Simulation summary

ordered W₀.₅Mo₀.₅Se₂ [Pmma, orthorhombic], neutral Va_Se center (next to 1 Mo and 2 W), supercell of 24 atoms by DFT (LDA) => computed maximum gap around the Fermi energy 0.398 eV, computed ε(lowest unoccupied) − ε(highest occupied) 0.398 eV; vs measured: W0.5Mo0.5Se2 (monolayer, P63/mmc): optical gap = 1.57 eV (monolayer, 300 K, photoluminescence)
AlAsIn₂Sb₂ [Imm2, orthorhombic], (010) facet, film thickness 13.2 Å by DFT-PBEsol => E_vac − E_CBM 4.2 eV
SeTeW [P6₃mc, hexagonal], two-dimensional crystal, 1-layer-thick film by r2SCAN+rVV10 (remark: doubtful) => IP 4.7 eV
MgHf2N3I [P4/mmm], (110) surface, 4.5 Å film by MACE-MPA-0 (machine-learned potential) => surface formation energy 0.6 J/m^2
rock salt GdN, (001) facet, film thickness 19.9 Å by DFT-PBE (remark: doubtful) => density of states within about 0.2 eV of the Fermi energy 0.023 states/eV per atom, spin polarization P close to the Fermi level 91.27 %
BAlP2 [R3m], (11-20) surface, 3.5 Å film by DFT-PBE => E_vac − E_CBM 4.1 eV
ordered Ga₀.₈Al₀.₂P [R3m, rhombohedral], (112̄0) facet, film thickness 7.7 Å by DFT-PBEsol => E_vac − E_CBM 4.3 eV
VTaC2 [P4/mmm], Zr substituting for Ta, 1 in 8 by DFT (r2SCAN) => density of states within about 0.4 eV of the Fermi energy 0.474 states/eV per atom
BGa₂P₃ [Cc, monoclinic] by HSEsol => computed Eg 1.7 eV
hafnium titanium sulfide (Hf₂TiS₆) [C2/m, monoclinic], two-dimensional crystal, 2 layers thick by GLLB-SC => me* 0.62 m₀
CGeSi₂ [P3m1, trigonal], neutral Va_Si center (site 1 of 4), supercell of 32 atoms by DFT-PBEsol => largest displacement of a host atom 0.453 Å
hafnium zirconium nitride (HfZr₂N₃) [I4/mmm, tetragonal], (001) facet, film thickness 20.4 Å by DFT-PBE (remark: doubtful: it includes the strain energy of another functional's geometry) => surface formation energy 1.4 J/m^2
In5PAs4 [Cm], neutral Cu interstitial, 30-atom cell, from the pure elements by DFT (r2SCAN) (remark: doubtful: the cell, or its vacuum, may be too small for this result) => E_form 1.7 eV
CNTi₂ [C2/m, monoclinic], (010) facet, film thickness 4.5 Å by DFT (r2SCAN) (remark: doubtful: it includes the strain energy of another functional's geometry) => surface formation energy 3.6 J/m^2
Ag2Al3, (001) film, about 10 Å thick (on the ordered crystal's own axes) by DFT (r2SCAN) (remark: doubtful) => density of states within about 0.2 eV of the Fermi energy 0.384 states/eV per atom
Mg2H2O3 [P-3m1], sheet, 2 layers by r2SCAN+D3(BJ) => E_vac − E_CBM 0.5 eV
AlAs₂Ga₂Sb [I4̄m2, tetragonal], (100) facet, film thickness 8.2 Å by HSE06@PBE => IP 5.1 eV
ordered Y₂Se₀.₅S₀.₅Te₂ [Imm2, orthorhombic] by DFT-PBE => computed Eg 0.6 eV
strontium copper oxide (Sr₂CuO₄) [I4/mmm, tetragonal], (001) facet, film thickness 18.1 Å by PBE+D3(BJ) (remark: doubtful) => surface formation energy 0.8 J/m^2
BrOSb, two-dimensional crystal by DFT (r2SCAN) => IP 7.0 eV
Zn2STe [R3m], Cu substituting for Zn (next to 3 S and 1 Te), 1 in 14 by PET-OMat-S (machine-learned potential) => ΔE_sub 1.0 eV
Mo₃S₄Te₄Ti [P3m1, trigonal], neutral Te_S center (site 1 of 4), supercell of 36 atoms by PBE+D3(BJ) => average outward movement of the atoms coordinating the defect site 0.120 Å, largest displacement of a host atom 0.128 Å
AgCu3O2 [R-3m], (0001) surface, 12.3 Å film by PBEsol+U+D3 => surface formation energy 0.9 J/m^2
ordered Na₀.₂₅Li₀.₇₅H [Pm3̄m, cubic] by DFT-PBEsol => highest phonon frequency at q = 0 for the cell used in the calculation 1143 cm-1, excess enthalpy over a mechanical mixture of Fm3̄m LiH and Fm3̄m NaH 57.98 meV/atom